Calculated properties

We ran r²SCAN on orthorhombic FeIrSi [Pnma, no. 62] and found that its average volume per atom is 14 Å³ per atom. We ran r2SCAN+U+rVV10 on Li13Cr5O18 [Cm] (remark: the magnetic order is undecided) and found that its net magnetic moment μ is 0.2 μB/atom. When monoclinic CuFeO(AsO$_{4}$) [C2/c, no. 15] is calculated with r²SCAN, the maximum altermagnetic splitting ΔE$_{max}$ is 0.31 eV, the average AM spin splitting is 0.077 eV and the energy gain of the most stable altermagnetic configuration over the lowest non-altermagnetic one is 13.5 meV per magnetic atom. We ran r²SCAN on orthorhombic K$_{3}$NbAs$_{2}$ [Ibam, no. 72] and found that its calculated E$_{g}$ (direct) is 0.34 eV. We ran PBE on monoclinic BaFe$_{2}$O$_{4}$ (barium monoferrite) [C2, no. 5] and found that its average volume per atom is 16 Å³ per atom. When BaFe2O4 (Cmc21) is measured, the volume is 15.47 Å³/atom (diffraction). When hexagonal Hg$_{3}$AsSe$_{4}$Br [P6$_{3}$mc, no. 186] is calculated with r2SCAN+rVV10, the mass per unit volume is 7.22 g/cm³, the energy above the convex hull of competing phases is -6 meV per atom and the cohesive energy per atom is 2.25 eV per atom. We ran r²SCAN on LaPt2Ge2 [I4/mmm] and found that its average volume per atom is 20 Å³ per atom. We ran r²SCAN on tetragonal NpCu$_{2}$Ge$_{2}$ [I4/mmm, no. 139] and found that its largest atomic magnetic moment is 3.76 μ_B, its magnetisation μ$_{0M}$ is 0.00 T, its absolute value of the spin polarization at E$_{F}$ is 0.0 % and its magnetic energy difference ΔE = E$_{other}$ − E$_{FM}$ (lowest-energy other order) is -149 meV per magnetic atom. When NpCu2Ge2 (I4/mmm) is measured, the ordered moment is 1.2 μB (ThCr2Si2 type, for Np). When wurtzite-derived Mg$_{2}$SbN$_{3}$ is calculated with HSE06, the E$_{f}$ is -0.4 eV per atom. We ran r2SCAN+D4 on monoclinic (PCl$_{3}$)(BrCl) [Cm, no. 8] and found that its net magnetic moment μ is 0.0 μB/atom. We ran r²SCAN on monoclinic Hf(AsO$_{4}$)Cl [C2/c, no. 15] and found that its average volume per atom is 17 Å³ per atom. We ran r²SCAN on hexagonal TlRa$_{2}$PaO$_{6}$ [P6$_{3}$mc, no. 186] and found that its net magnetic moment μ is 0.0 μB/atom. We ran r2SCAN+rVV10 on hexagonal GST-225 and found that its mass per unit volume is 6.34 g/cm³, its energy above the convex hull of competing phases is 6 meV per atom and its cohesive energy per atom is 3.00 eV per atom. Experiment gives it a density of 6.441 g/cm³ (trigonal, X-ray density). When trigonal Rb$_{2}$KAlF$_{6}$ [P-3m1, no. 164] is calculated with HSE06, the average volume per atom is 21 Å³ per atom. We ran r2SCAN+rVV10 on cubic EuF$_{2}$ (europium difluoride) [Fm-3m, no. 225] and found that its mass per unit volume is 6.55 g/cm³, its energy above the convex hull of competing phases is 9 meV per atom, its cohesive energy per atom is 5.52 eV per atom and its total density of states (TDOS) at E$_{F}$ is 0.06 per eV per atom. Measurements on EuF2 (Fm-3m) find a density of 6.5 g/cm³ (cubic). When tetragonal K$_{2}$Mn$_{2}$O$_{3}$ [P4$_{2}$/nnm, no. 134] is calculated with PBE, the mass per unit volume is 3.14 g/cm³, the energy above the convex hull of competing phases is 148 meV per atom and the cohesive energy per atom is 3.99 eV per atom.